Simulation summary

r²SCAN gives ordered In₀.₂₅Ga₀.₇₅N (I-42m) a volume per atom of 12 Å^3/atom. PET-OMAD-S (machine-learned potential) gives Al₃As₂Sb (I-4m2) an elastic constant C44 of 42.77 GPa, a ν_VRH of 0.273, a H_V (empirical estimate) of 4.890 GPa, a speed of sound (longitudinal, polycrystalline) of 5.138 km s⁻¹, a transverse elastic wave velocity in the polycrystal of 2.873 km s⁻¹ and a Θ_D (elastic) of 326.2 K. OFR2 gives Ti₂W (P-3m1) a volume per atom of 16 Å^3/atom. Stillinger-Weber (force field) predicts that ordered ZnS₀.₂₅Se₀.₇₅ (I-42m) (uniaxial strain ε = +2% along [001]) has an energy relative to the unstrained structure of 1.860 meV atom⁻¹ and a uniaxial normal stress (compression negative) of 1.368 GPa. r²SCAN gives AgRhO₂ (P6₃/mmc) (cell parameters taken from AuRhO₂) a mean nearest-neighbor separation of 2.052 angstrom and an Ag-site bond length averaged over the 2 nearest neighbours of 2.076 angstrom. HSE12s gives Ti₂PSe₂ (C2/m) a theoretical bandgap of 0.0 eV. GGA-PBEsol gives Al₂CO (aluminum monoxycarbide) (P-4m2) (remark: doubtful) a low-frequency dielectric constant of 12. GGA-PBEsol predicts that Zn4SnTe5 (R-3m) (remark: without LO-TO splitting) has a highest Γ-point phonon frequency of 158 1/cm. EV93 gives Mg₆TeS₅ (Pm) an average electron effective mass of 0.30 m₀. PET-OMat-S (machine-learned potential) gives ScInAl2N4 (P-4m2) a Hill-averaged shear modulus G_H of 68.93 GPa, a modulus of elasticity (Hill average) of 180.2 GPa, an elastic constant C11 of 283.0 GPa, an elastic constant C12 of 57.95 GPa, an elastic constant C13 of 128.2 GPa and an elastic constant C33 of 206.4 GPa. r²SCAN gives EuC₂ (europium dicarbide) (I4/mmm) (+3% isotropic strain within the (001) plane) (remark: without LO-TO splitting) a highest Γ-point phonon frequency of 1816 1/cm. In the lab, unstrained EuC2 (C2/c) shows a highest zone-centre phonon of 1837 cm⁻¹ (powder, Raman). r²SCAN+rVV10 predicts that Na₄AuIBrCl (P2/m) (uniaxial strain ε = +0.8% along [001]) has a theoretical min. direct gap of 2.748 eV.